Computed values

| crystal | space group | functional | result | experiment |
|---|---|---|---|---|
| UCs2Cl4F2 | P-1 | r²SCAN+U | average net Bader charge per Cs atom 0.90 e; average net Bader charge per U atom 2.60 e; average net Bader charge per Cl atom -0.74 e; average net Bader charge per F atom -0.72 e | - |
| wurtzite AlSb | P63mc | r²SCAN+rVV10 | average atomic basin volume of aluminum from Bader analysis 10.1 Å^3; average atomic basin volume of antimony from Bader analysis 48.2 Å^3 | - |
| AuIrSc2 | P4/mmm | r2SCAN meta-GGA | CIE 1976 lightness 70; a* 7; b* value 13; chroma (C*ab) 15 | - |
| Y3PdCu2 | Cmmm | r2SCAN meta-GGA | CIE 1976 lightness 72; a* 1; b* value 15; chroma (C*ab) 15 | - |
| PtFeHf2 | P4/mmm | r2SCAN meta-GGA | shear modulus G 56.0 GPa; Young's modulus E 151 GPa; Poisson ratio (ν) 0.35; crystal density 14.8 g/cm3; inverse volume compressibility 170 GPa; AU 0.02 | - |
| IrYLaGe2 | C2/m | r2SCAN meta-GGA | number of 5d electrons per lanthanum atom in filled states 2.1; occupied La 5d band center relative to the Fermi level -2.52 eV; number of 4f electrons per lanthanum atom in filled states 0.2; occupied La 4f band center relative to the Fermi level -1.66 eV; number of 4d electrons per yttrium atom in filled states 1.9; occupied Y 4d band center relative to the Fermi level -2.34 eV | - |
| Ga6Au3Sr2 | P-62m | r2SCAN meta-GGA | bare intraband plasma frequency ħω_p 3.92 eV; smallest eigenvalue of the unscreened plasma frequency tensor 3.46 eV; lowest plasmon energy 12.46 eV; plasmonic FOM (−Re ε/Im ε) at 633 nm 0.43; solar absorptance at zero transmittance 35 %; T_vis of a 10 nm film 28 % | - |
| GaBF4 | Pnma | r²SCAN shifted to the HSE06 gap | zero-frequency electronic refractive index 1.56; high-frequency relative permittivity 2.42; refractive index at 589 nm 1.58; Δn(λ → ∞) 0.010; optical birefringence at 589 nm 0.012; reciprocal dispersive power 35 | - |
| Ta3RhBe8 | P3m1 | r2SCAN meta-GGA | distance between nearest beryllium atoms 2.22 Å; first-neighbor distance r(Ta–Be) 2.61 Å; first-neighbor distance r(Rh–Be) 2.63 Å | - |
| TiBaO3 | C2/m | r2SCAN meta-GGA | Vzz at the Ba nucleus 10.1 ×10²¹ V/m²; η of the EFG at Ba 0.21; Ba quadrupolar coupling constant CQ (absolute value) 57.5 MHz; highest Ba NQR frequency 29.0 MHz; Vzz at the Ti nucleus -5.60 ×10²¹ V/m²; η of the EFG at Ti 0.07 | TiBaO3 (P4mm): quadrupole coupling = 2.8 MHz (for Ba, for ¹³⁷Ba, at room temperature) |
| PtBi2 | Pnnm | r²SCAN+rVV10 | Pt 5d contribution to N(EF) in states per eV per Pt atom 0.28; Bi 6s contribution to N(EF) in states per eV per Bi atom 0.056; Bi 6p contribution to N(EF) in states per eV per Bi atom 0.40 | - |
| RuNiF6 | R-3 | r²SCAN+U | electron mass m* in the basal (ab) plane 14 m₀; me* along c 38 m₀ | - |